Computed values

Na2ZrTeO6 (space group P2_1/c, No. 14) by HSE06 → magnetization M 0.0 Bohr magnetons per atom
Cu3Co2Se4 (space group P-42m, No. 111) by r²SCAN → largest local moment 2.16 μB, volume magnetization μ0M 0.07 T, absolute value of the spin polarization at EF 67 %, energy gain of the FM state over the most stable alternative spin configuration -105 meV per magnetic atom
K2TiAs2 (space group Ibam, No. 72), (100)-oriented surface by r²SCAN → surface formation energy 0.3 J/m²
SrCuCrF6 (space group P21) by r2SCAN+U (remark: the magnetic order is undecided) → magnetization M 0.0 Bohr magnetons per atom
Sc4As3 (space group Pnma, No. 62) by r2SCAN+rVV10 → theoretical density 4.53 g/cm3, ΔE vs. competing phases 127 meV per atom, cohesive energy 5.01 eV per atom, density of states at the Fermi level 0.70 per eV per atom
Bi4O5S (space group Aea2, No. 41) by r2SCAN+rVV10 → calculated energy band gap 1.7 eV
NbFe2Rh3 (space group P4/mmm, No. 123) by r²SCAN → atomic volume 14 Å^3/atom
LiBO2 (space group Cc, No. 9) by r²SCAN → shear modulus 122 GPa, elastic modulus (E) 295 GPa
Zr2MoO6 (space group P-1) by r2SCAN+U → stabilization energy of the most stable spin configuration found, collinear or not, relative to the trial's own configuration 0.0 meV per magnetic atom, energy gain of noncollinear order at fixed geometry 0.0 meV per magnetic atom, noncollinear stabilization energy relative to the most stable collinear configuration 0.0 meV per magnetic atom, noncoplanar stabilization energy relative to the most stable coplanar or collinear spin configuration 0.0 meV per magnetic atom, stabilization energy of the lowest collinear or noncollinear state relative to the ferromagnet 0.0 meV per magnetic atom, magnetisation μ₀M with spins free to rotate 0.23 T
Nb2Cr4C3 (space group P-3m1, No. 164), spin polarisation off by r²SCAN → ΔEf 0.0 eV per atom
hyperkagome Na4Ir3O8 by HSE06 → calculated energy band gap 1.2 eV
Ti2NbV (space group Fm-3m) by r²SCAN → atomic volume 17 Å^3/atom
LaFeGeSi (space group Cmcm, No. 63), (061)-oriented surface by r²SCAN → work function 3.7 eV
LaAl3Te6 (space group C2/c, No. 15) by r2SCAN+rVV10 → magnetization M 0.0 Bohr magnetons per atom
kyanite (Al2SiO5) (space group P-1) by HSE06 → atomic volume 9 Å^3/atom; vs measured: volume = 9.14 Å³/atom (diffraction)
MoMnIr6 (space group P-6m2, No. 187) by r²SCAN → atomic volume 14 Å^3/atom